PET-OMAD-S (machine-learned potential) gives BaMgGa3 in I-4m2 a mean atomic volume of 23 Å³/atom. PET-MAD-S 1.6 (machine-learned potential) gives Nb4AuGaC2 in P-6m2 a bulk modulus B of 179 GPa. PET-OMat-S (machine-learned potential) gives Br6 Na2 Pb1 Sr1 in R3 a bulk modulus B of 18 GPa. GLLB-SC gives Cd1 Se4 Si1 Tl2 in I-42m a calculated electronic band gap of 1.9 eV. B3LYP predicts that Ba3 Ca1 O4 in Cmmm has a calculated smallest direct gap of 3.605 eV. r²SCAN+rVV10 gives Ba1 O4 Pb3 in I4mm (+1.5% uniaxial strain along [100], other dimensions held) a strain-induced change in total energy of 1.831 meV per atom and a σ (uniaxial, tension positive) of 1.943 GPa. PET-OMat-S (machine-learned potential) predicts that rhombohedral LaAlO3 in R-3c has a mean atomic volume of 11 Å³/atom. When it is measured, the volume is 11.05 Å³/atom (diffraction). MACE-MPA-0 (machine-learned potential) predicts that As1 O8 Sb1 Sc1 Y1 in I-4m2 has a mean atomic volume of 14 Å³/atom. DFT (PBEsol) gives Al1 In1 S1 Te1 in Pm (+0.5% biaxial strain in the (001) plane) a calculated electronic band gap of 0.8 eV. rVV10 predicts that Cl4 Li1 Y1 in C2/m (-1% uniaxial strain along [010]) has a strain-induced change in total energy of 0.380 meV per atom and a σ (uniaxial, tension positive) of -0.493 GPa. DFT (PBEsol) gives Hf1 N1 Sc2 in Immm (-1.2% biaxial strain in the (001) plane) (remark: without LO-TO splitting) an ω_max(Γ) of 535 cm⁻¹. DFT (LDA) gives CoNiCuGa2 in P3m1 an E_f of -0.2 eV/atom. MN15-L gives Ge1 La1 Ru1 Si2 in Fmm2 an average DOS within approximately ±0.4 eV of the Fermi level of 0.355 states/eV per atom. hybrid DFT (HSE06) predicts that In1 Sc3 Se6 Tl2 in C2/m has a calculated electronic band gap of 0.9 eV. r²SCAN+rVV10 gives Al3 Cu1 Ru2 in Cmmm a mean atomic volume of 13 Å³/atom. DFT (PBEsol) predicts that SrMg2Sb2 in I4/mmm has a mean atomic volume of 29 Å³/atom. In experiments on SrMg2Sb2 (P-3m1), the volume is 29.96 Å³/atom (diffraction). PET-MAD-S 1.6+D3(BJ) (machine-learned potential) gives Al1 As7 Bi1 Ga7 in R3m an E_f of -0.4 eV/atom. MACE-MPA-0 (machine-learned potential) gives LaIr2In2 in I4/mmm a frequency of the lowest Γ-point optical mode (negative values denote imaginary frequencies) of -39.86 cm⁻¹. mBEEF gives Co9 Ta2 Ti1 in P-3m1 (-3% biaxial strain in the (0001) plane) an average DOS within approximately ±0.4 eV of the Fermi level of 0.686 states/eV per atom. DFT (PBEsol) gives Ta3NbNi2 in Fmm2 a polycrystalline P-wave velocity of 4.973 km/s, a polycrystalline transverse sound velocity of 2.467 km/s and a Debye temperature from elastic constants of 332.6 K. r²SCAN+D3(BJ) predicts that S (sulfur) in Cmme (at 2 GPa) has a frequency of the lowest Γ-point optical mode (negative values denote imaginary frequencies) of 87.55 cm⁻¹. DFT (PBEsol) gives PbCO2Cl in C2/m (+2% biaxial strain in the (010) plane) a calculated electronic band gap of 2.8 eV. DFT (r2SCAN) predicts that Cd3HgTe4 in R3m (at 2 GPa) has a mean atomic volume of 34 Å³/atom. PET-OMat-S+D3(BJ) (machine-learned potential) gives Ga5 P2 Sb3 in I-4m2 a frequency of the lowest Γ-point optical mode (negative values denote imaginary frequencies) of 45.01 cm⁻¹. DFT (PBEsol) predicts that Ba3 Mg1 O1 in Pm-3m has a mean atomic volume of 33 Å³/atom. hybrid DFT (HSE06) gives Ru2O3 (ruthenium(III) oxide) in Immm an E_f of -0.6 eV/atom. DFT (r2SCAN) predicts that In1 N6 Sc1 W2 in Pm (-2% biaxial strain in the (100) plane) has a mean atomic volume of 14 Å³/atom. MS-PBEl predicts that La1 Ni2 Sn1 in R-3m has an average DOS within approximately ±0.2 eV of the Fermi level of 0.795 states/eV per atom and an average vF of 3.858 10⁵ m/s. DFT (r2SCAN) predicts that Hf2 In3 Mg6 Zr1 in C2/m has a smallest first-neighbour distance of hafnium of 3.058 Å and a longest Hf bond length in the first coordination shell of 3.127 Å. DFT (PBEsol) predicts that Ge1 Si2 in Imma (at 2 GPa) has a mean atomic volume of 20 Å³/atom. M06-SX predicts that Ga1 N4 Sc1 Y2 in Pmmm (on the lattice of Y2ScInN4) has a calculated smallest direct gap of 1.702 eV. DFT (PBEsol) predicts that Mn1 Ni4 Pt1 in Cmmm (+1.5% uniaxial strain along [100]) has a mean atomic volume of 12 Å³/atom.